With r²SCAN, we obtain for monoclinic Cu2GeS3 (space group Cc) a formation energy of -0.41 eV per atom. As measured, it has a formation enthalpy of -213.7 kJ/mol (298 K, EMF with Cu4RbCl3I2 solid electrolyte). With GGA-PBEsol, we obtain for NaInO2 (space group R-3m) a formation energy of -1.70 eV per atom. Calculations on Cs2AgBiCl6 double perovskite with RPBE yield a computed least direct gap of 2.88 eV. Calculations on Bi4GeTe7 (space group P-3m1) with vdW-DF2 yield a volume of 38.6 Å³ per atom. Calculations on Ta4AlC3 (space group P63/mmc) with revPBE yield a lattice constant a of 3.113 Å and a lattice constant c of 24.767 Å. When it is measured, a = 3.11, c = 24.12 Å (α (413 MAX phase)). With vdW-DF2, we obtain for Rh2VSn (space group I4/mmm) a magnetic moment of 0.36 μB per atom. With rev-vdW-DF2, we obtain for LaAuSb2 (space group P4/nmm) a formation energy of -0.79 eV per atom. With RPBE, we obtain for α-Ce3Al a formation energy of -0.18 eV per atom. As measured, Ce3Al (P63/mmc) has a formation enthalpy of -22 kcal/mol (298 K).